Simulation summary

PBE+D3(BJ) gives Ga<sub>2</sub>TeSe [R3m, no. 160] (biaxially strained by -1% in the (0001) plane) an atomic volume of 27 Å3/atom.
DFT-PBEsol gives PbTi<sub>2</sub>SnO<sub>6</sub> [P4mm, no. 99] (biaxially strained by +1.5% in the (110) plane) (remark: doubtful) a CBM effective mass of 0.94 m₀.
r2SCAN+SOC predicts that ThIr5 [P6/mmm] has an atomic volume of 18 Å3/atom. In the lab, it shows a volume of 17.61 Å³/atom (diffraction).
DFT (r2SCAN) predicts that PtPd<sub>3</sub>Si<sub>4</sub> [Pm, no. 6] (biaxially strained by +2.4% in the (010) plane) has a theoretical electronic band gap of 0.0 eV.
GFN1-xTB (tight binding) predicts that SnGe [R-3m, no. 166] (under uniaxial strain of +0.75% in the [11-20] direction) has an atomic volume of 28 Å3/atom.
DFT (r2SCAN) predicts that CaF2-type CoSi<sub>2</sub> has a total DOS at the Fermi energy of 0.321 states/eV per atom, a mean carrier speed at the Fermi energy of 7.950 10⁵ m/s, a Hill-averaged shear modulus G<sub>H</sub> of 78.13 GPa, a VRH-averaged elastic modulus E of 207.0 GPa, an elastic stiffness coefficient c<sub>11</sub> of 267.7 GPa and an elastic stiffness coefficient c<sub>12</sub> of 161.7 GPa. In the lab, it shows a Young's modulus of 160 GPa, a C11 of 225 GPa (single crystal, 298 K, ultrasonic) and a C12 of 138 GPa (single crystal, 298 K, ultrasonic).
DFT-PBEsol predicts that Sc<sub>2</sub>InAlN<sub>4</sub> [R3m, no. 160] (biaxially strained by +1.5% in the (0001) plane) has a CBM effective mass of 0.45 m₀.
DFT (r2SCAN) predicts that CsHgBr<sub>3</sub> [Pm-3m, no. 221] (uniaxial [111] strain of -3%, laterally clamped) has an average nearest-neighbor distance ⟨d<sub>NN</sub>⟩ of 2.999 Å, a minimum distance from Hg to its nearest neighbors of 2.777 Å and a longest Hg bond length in the first coordination shell of 2.777 Å.
DFT-PBE predicts that Li<sub>2</sub>NbAsO<sub>6</sub> [R-3, no. 148] has a reciprocal of the direction-averaged inverse hole effective mass of 2.232 m₀.
GFN1-xTB (tight binding) predicts that a free-standing 2D crystal of C (uniaxially strained in-plane by +1%, normal to a shortest lattice vector) (remark: without LO-TO splitting) has a highest Γ-point phonon frequency of 1494 cm⁻¹.
hybrid DFT (HSE06) gives a free-standing 2D crystal of SnPt<sub>2</sub>Se<sub>6</sub> (in the SnPt<sub>2</sub>S<sub>6</sub> lattice) a theoretical minimum direct band gap of 1.925 eV.
DFT-PBEsol gives PbZnO<sub>2</sub> [P4/nmm, no. 129] (biaxially strained by +2% in the (001) plane) (remark: without LO-TO splitting) a highest Γ-point phonon frequency of 495 cm⁻¹.
r2SCAN+rVV10 predicts that PdNiSi<sub>2</sub> [Pmn2<sub>1</sub>, no. 31] has a ΔE<sub>f</sub> of -0.5 eV atom⁻¹.
PBE+U predicts that Na<sub>3</sub>Li<sub>2</sub>VO<sub>4</sub> [Pmn2<sub>1</sub>, no. 31] has an atomic volume of 12 Å3/atom.
RPBE+D3 gives AsBrHg2 [P3m1, trigonal] a near-Fermi-level density of states (DOS, window half-width ≈ 0.2 eV) of 0.144 states/eV per atom.
DFT-PBE gives a sheet of ZnCl2 a ΔE<sub>f</sub> of -1.2 eV atom⁻¹.
DFT-PBE predicts that LuTaO4 [I-4m2] has a reciprocal of the direction-averaged inverse hole effective mass of 2.946 m₀, an elastic stiffness coefficient c<sub>11</sub> of 348.1 GPa, an elastic stiffness coefficient c<sub>12</sub> of 93.37 GPa, an elastic stiffness coefficient c<sub>13</sub> of 120.0 GPa and an elastic stiffness coefficient c<sub>33</sub> of 194.6 GPa.
HSE06@PBE gives NaLiAsPN<sub>4</sub> [I-4, no. 82] (under uniaxial strain of -1.5% in the [001] direction) a theoretical minimum direct band gap of 5.971 eV.
DFT (r2SCAN) gives GeSiO<sub>4</sub> [Fmmm, no. 69] a lattice parameter a of 5.388 Å, a lattice parameter b of 12.82 Å, a c-axis length of 13.41 Å, a calculated density of 2.363 g/cm3 and an average nearest-neighbor distance ⟨d<sub>NN</sub>⟩ of 1.642 Å.
PBE+D3 predicts that BaSi<sub>2</sub> [P6/mmm, no. 191] has a near-Fermi-level density of states (DOS, window half-width ≈ 0.2 eV) of 0.529 states/eV per atom and a mean carrier speed at the Fermi energy of 5.620 10⁵ m/s.
DFT-PBEsol gives GaAlN2 [R-3m] an ε<sub>s</sub> of 30.
DFT-PBE predicts that Li2NbBiO6 [R-3] (+3% uniaxial strain along [0001], other dimensions held) has a CBM effective mass of 0.72 m₀.
MACE-MPA-0 (machine-learned potential) predicts that NbNiAl<sub>2</sub> [I4/mmm, no. 139] (remark: doubtful: it relaxed to a cell whose proportions differ from the given one's by over 8%) has a B<sub>0</sub> of 146 GPa.
DFT (r2SCAN) gives SnSiO<sub>4</sub> [P2<sub>1</sub>, no. 4] an atomic volume of 18 Å3/atom.